Al3AsN2 (Cmc21) by PBE -> volume 13.8 Å³ per atom
alpha-gallium(III) oxide (R-3c) by PBEsol -> volume 9.7 Å³ per atom; vs measured: Ga2O3 (C2/m): volume = 10.44 Å³/atom (273 K, diffraction)
Na4Au2SbAs (Amm2) by revPBE+D3(BJ) -> volume 22.6 Å³ per atom
C54 TiSi2 (Fddd) by PET-OMat-S (machine-learned potential) -> volume 14.1 Å³ per atom; vs measured: volume = 14.14 Å³/atom (diffraction)
Si3GeSn2 (Imm2) by PBE -> volume 25.9 Å³ per atom
BaPbMoWO8 (I-4) by SCAN -> volume 15.6 Å³ per atom
MnCuIn4 (I422) by PET-OMat-S (machine-learned potential) (remark: not the ground state) -> volume 20.2 Å³ per atom
TaVW2O11 (R3m) by LDA -> volume 14.2 Å³ per atom
CuRu3 (Pm-3m) by PBEsol -> volume 13.0 Å³ per atom
ZnSnO3 (zinc metastannate) (C2/m) by PBE -> volume 12.8 Å³ per atom
PbSiCSn (Cm) by SevenNet-0 (machine-learned potential) -> volume 23.4 Å³ per atom
Hf3ZrSi4S4 (I4mm) by RPBE -> volume 17.2 Å³ per atom
Al5P3Sb2 (I-4m2) by PET-OMat-S+D3(BJ) (machine-learned potential) -> volume 23.5 Å³ per atom
Hg2TeS (P-4m2) by PET-OMat-S+D3(BJ) (machine-learned potential) -> volume 30.4 Å³ per atom
HfNiAl (P-62m) by PET-OMat-S (machine-learned potential) -> volume 15.6 Å³ per atom
FeSi-type PtAl by PET-MAD-S 1.6 (machine-learned potential) -> volume 14.5 Å³ per atom
Ge2N2O (Cmc21) by r²SCAN -> volume 13.9 Å³ per atom; vs measured: volume = 13.68 Å³/atom (diffraction)
WZ indium arsenide by r²SCAN -> volume 28.5 Å³ per atom; vs measured: InAs (F-43m): volume = 27.79 Å³/atom (diffraction)
PrFe2GaSb (I4mm) by LDA (remark: doubtful) -> volume 17.6 Å³ per atom
beta-InSe (P63/mmc) by PBE+D3(BJ) -> volume 29.5 Å³ per atom
GeSn2N4 (P21/m) by PET-OMat-S (machine-learned potential) -> volume 15.6 Å³ per atom
Ge3Si3N8 (Pm) by vdW-DF-C09 -> volume 11.6 Å³ per atom
Al5In3N4P4 (Cm) by PET-OMat-S (machine-learned potential) -> volume 16.9 Å³ per atom
Sc (Fm-3m) by r²SCAN -> volume 25.2 Å³ per atom; vs measured: volume = 23.41 Å³/atom (diffraction)
TaP (tantalum phosphide) (P-6m2) by MACE-MPA-0 (machine-learned potential) -> volume 15.4 Å³ per atom
Ta2TiC3 (I4/mmm) by PET-MAD-S 1.6 (machine-learned potential) -> volume 10.8 Å³ per atom
rock salt sodium hydride by PBEsol+D3 -> volume 13.3 Å³ per atom; vs measured: volume = 14.53 Å³/atom (diffraction)
HfRhGa (P-62m) by PBE -> volume 16.9 Å³ per atom
demicheleite-(Cl) (bismuth sulfochloride) by r2SCAN+D3(BJ) -> volume 25.7 Å³ per atom; vs measured: volume = 25.79 Å³/atom (diffraction)
W2Se3Te (Pmc21) by LDA -> volume 20.9 Å³ per atom
SiGeO4 (C2221) by PBE -> volume 15.3 Å³ per atom
Pb2HfTiO6 (P4/mmm) by MACE-MPA-0 (machine-learned potential) -> volume 13.5 Å³ per atom